Compound  Symmetry  Case  Method  Calculated VBM–CBM gap [eV]  experiment
diniobium carbide (Nb2C)  #164  -  r2SCAN+D3(BJ)-ATM  0.0  NbC0.5 (alloy, orthorhombic): band gap = 0 eV (a metal, no gap)
GeSi7  #25  -  GW (G₀W₀@HSE06)  1.3  -
Rb2Li2PtO4  #12  lattice parameters set to K2Li2PtO4 values  HISS  3.9  -
Ge3O4  #14  uniaxially strained by +1.5% along [001]  rVV10  2.6  -
TaRhAu2  P4/mmm  -  HSE06  0.0  -
Hg2Cd4S3Se3  #156  -  HSE06  1.0  -
w-indium nitride  -  uniaxial ε_[1-100] = +3%, ε⊥ = 0  LDA (VWN)  0.0  unstrained InN (P63mc): band gap = 0.7 eV (photoluminescence)
Y2ScPt6Pd3  C2/m  -  BEEF-vdW  0.0  -
Mg5SSeTe3  #160  uniaxially strained by -1.6% along [0001]  RS-DDH+SOC  2.8  -
LuCo2B2  #70  -  HSE12s  0.0  -
HSbS2  #12  -  rVV10  1.2  -
CaAl2B2O7  #155  -  LDA  4.6  -
BSCl  P21/m  -  rev-vdW-DF2  2.2  -
gallium phosphide (GaP)  #187  -  SCAN  0.0  GaP (cubic, F-43m): band gap = 2.26 eV (300 K)
MnCdTe2  #115  -  HSE06  1.6  MnCdTe2 (alloy, F-43m): band gap = 2.1 eV (293 K, optical absorption edge)
Ga2Al2As3Sb  C2  -3% biaxial strain in the (001) plane, other dimensions held  PBEsol  0.8  -
ZrSn2SSe5  P3m1  on the lattice of TiSn2SSe5  HSE06  0.8  -
Ca4AsSeSCl  #119  uniaxial ε_[100] = +1%, ε⊥ = 0  HSE06  2.3  -
GeSi2  #141  uniaxially strained by -2% along [100]  GLLB-SC  0.7  -
Hf2SnS4Te2  #8  -  r2SCAN  0.0  -
PdNb2S4Se2  C2/m  +1% uniaxial strain along [010], other dimensions held  r2SCAN  0.0  -
IrSi  P21/c  -  HSE12s  0.0  -
InBiS2  #12  P = 4 GPa  PBEsol  0.0  -
Tl4AsBi3  #215  -  HSE06  0.0  -